Calculated properties

## AlBN2 (P-4m2), pressurized to 5 GPa
r²SCAN results
lowest ω_opt(Γ) (< 0 if imaginary): 447.4 1/cm
orientation-averaged phonon thermal conductivity at 300 K: 121.5 W/mK
lattice thermal conductivity κ⊥ (normal to c) at 300 K: 131.1 W/mK
lattice thermal conductivity in the c direction at 300 K: 102.5 W/mK
directionally averaged lattice thermal conductivity at 300 K without isotope scattering: 125.0 W/mK

## AlB2-type titanium diboride, under biaxial strain of +2.4% in the (10-10) plane
HSEsol results
atomic volume: 8.6 Å3/atom
experiment: unstrained TiB2 (P6/mmm): volume 8.55 Å³/atom (diffraction)

## TaWPd6 (Cmmm)
HSE06 results
longitudinal wave speed cL in a polycrystal: 5.165 km/s
transverse sound velocity vt of the polycrystalline aggregate: 2.641 km/s
θD^el: 358.3 K

## Sn2CaAs (P4/mmm), in the unit cell of CaSn2Sb
MACE-MPA-0 (machine-learned potential) results
remark: without LO-TO splitting
ω_max(Γ): 126 1/cm

## Sn2Pd (Fm-3m), ε_[001] = +3%, uniaxial
PET-OMAD-S (machine-learned potential) results
lowest ω_opt(Γ) (< 0 if imaginary): 114.9 1/cm

## PdHfBa2O6 (Fm-3m)
BEEF-vdW results
bulk modulus B: 144 GPa

## K6S2Se (I4/mmm)
HSE06 results
computed band gap: 3.23 eV

## NbRuIrCo (Pmmm)
HSEsol results
computed band gap: 0.00 eV